Calculated properties

Calculations on GaAlSb2 in P-4m2 with DFT-HSE06 yield a maximum phonon frequency ω_max at Γ (HSE06, no NAC) of 333 cm-1, an IR intensity of the strongest mode (HSE06) of 306 km/mol per formula unit, a total IR intensity per unit volume (HSE06) of 5.64 km/mol per Å³, a fraction of the total IR intensity in the strongest line (HSE06) of 47 % and a frequency ω of the mode with the highest IR intensity at the HSE06 level of 314 cm-1. With DFT-HSE06, we obtain for Ni15Ti4O24 in P-3m1 a maximum phonon frequency ω_max at Γ (HSE06, no NAC) of 808 cm-1, an IR intensity of the strongest mode (HSE06) of 7853 km/mol per formula unit, a total IR intensity per unit volume (HSE06) of 73.43 km/mol per Å³, a fraction of the total IR intensity in the strongest line (HSE06) of 25 % and a frequency ω of the mode with the highest IR intensity at the HSE06 level of 621 cm-1. With DFT-HSE06, we obtain for Mn4Ta2O9 in P-3c1 a maximum phonon frequency ω_max at Γ (HSE06, no NAC) of 799 cm-1, a HSE06 Raman efficiency of the most intense line above 50 cm⁻¹ of 450.7 10⁻⁹ per cm and steradian, a total Raman scattering efficiency above 50 cm⁻¹ (HSE06, LO modes excluded) of 857.9 10⁻⁹ per cm and steradian, an integrated intensity of the strongest Raman mode normalized to the total spectral area, calculated with HSE06 of 53 % and a frequency of the highest-intensity Raman-active mode at the HSE06 level of 799 cm-1. Experimentally, it has a highest zone-centre phonon of 789 cm⁻¹ (polycrystal, 295 K, Raman). Calculations on orthorhombic Ni3(AsO4)2 with DFT-HSE06 yield a maximum phonon frequency ω_max at Γ (HSE06, no NAC) of 876 cm-1, an IR intensity of the strongest mode (HSE06) of 1200 km/mol per formula unit, a total IR intensity per unit volume (HSE06) of 53.76 km/mol per Å³ and a fraction of the total IR intensity in the strongest line (HSE06) of 16 %. With DFT-HSE06, we obtain for Ga2TiO5 in Cmcm a maximum phonon frequency ω_max at Γ (HSE06, no NAC) of 851 cm-1, an IR intensity of the strongest mode (HSE06) of 2512 km/mol per formula unit, a total IR intensity per unit volume (HSE06) of 98.54 km/mol per Å³, a fraction of the total IR intensity in the strongest line (HSE06) of 29 % and a frequency ω of the mode with the highest IR intensity at the HSE06 level of 520 cm-1. Calculations on AgPbI3 in Cmc2_1 with HSE06+D3 yield a maximum phonon frequency ω_max at Γ (HSE06, no NAC) of 130 cm-1, a HSE06 Raman efficiency of the most intense line above 50 cm⁻¹ of 689.9 10⁻⁹ per cm and steradian, an integrated intensity of the strongest Raman mode normalized to the total spectral area, calculated with HSE06 of 18 % and a total Raman scattering efficiency above 50 cm⁻¹ (HSE06, LO modes excluded) of 3802.0 10⁻⁹ per cm and steradian. Calculations on SrCuO2(O2) in P-1 with DFT-HSE06 yield a maximum phonon frequency ω_max at Γ (HSE06, no NAC) of 1272 cm-1, an IR intensity of the strongest mode (HSE06) of 574 km/mol per formula unit, a total IR intensity per unit volume (HSE06) of 21.82 km/mol per Å³, a fraction of the total IR intensity in the strongest line (HSE06) of 32 % and a frequency ω of the mode with the highest IR intensity at the HSE06 level of 672 cm-1. Calculations on Cs4P2Se9 in C2/c with DFT-HSE06 (remark: relaxed again to a volume 9% larger than its try's) yield a maximum phonon frequency ω_max at Γ (HSE06, no NAC) of 492 cm-1, an IR intensity of the strongest mode (HSE06) of 496 km/mol per formula unit, a total IR intensity per unit volume (HSE06) of 3.11 km/mol per Å³ and a fraction of the total IR intensity in the strongest line (HSE06) of 28 %. With DFT-HSE06, we obtain for chalcopyrite CuAlSe2 a maximum phonon frequency ω_max at Γ (HSE06, no NAC) of 370 cm-1, an IR intensity of the strongest mode (HSE06) of 387 km/mol per formula unit, a total IR intensity per unit volume (HSE06) of 11.16 km/mol per Å³ and a fraction of the total IR intensity in the strongest line (HSE06) of 40 %. With DFT-HSE06, we obtain for Nd2O2(CO3) in Cmcm a maximum phonon frequency ω_max at Γ (HSE06, no NAC) of 1604 cm-1, an IR intensity of the strongest mode (HSE06) of 2072 km/mol per formula unit, a total IR intensity per unit volume (HSE06) of 65.13 km/mol per Å³, a fraction of the total IR intensity in the strongest line (HSE06) of 29 % and a frequency ω of the mode with the highest IR intensity at the HSE06 level of 1509 cm-1. Calculations on YCrO4F in C2/m with DFT-HSE06 yield a maximum phonon frequency ω_max at Γ (HSE06, no NAC) of 1036 cm-1, an IR intensity of the strongest mode (HSE06) of 1407 km/mol per formula unit, a total IR intensity per unit volume (HSE06) of 50.45 km/mol per Å³, a fraction of the total IR intensity in the strongest line (HSE06) of 27 % and a frequency ω of the mode with the highest IR intensity at the HSE06 level of 840 cm-1. With DFT-HSE06, we obtain for LaBiO3 in R3c a maximum phonon frequency ω_max at Γ (HSE06, no NAC) of 584 cm-1, an IR intensity of the strongest mode (HSE06) of 1336 km/mol per formula unit, a total IR intensity per unit volume (HSE06) of 52.56 km/mol per Å³, a fraction of the total IR intensity in the strongest line (HSE06) of 28 % and a frequency ω of the mode with the highest IR intensity at the HSE06 level of 298 cm-1.